DFT results

formula	space group	method	largest spin moment on one atom [μB]	experiment
rhombohedral BiFeO3	R3c	PBE	3.701	ordered moment = 4.11 μB (rhombohedrally distorted perovskite, single crystal, for Fe)
Nb1 O8 Ti1 V1 W1	No. 8	HSEsol	1.443	-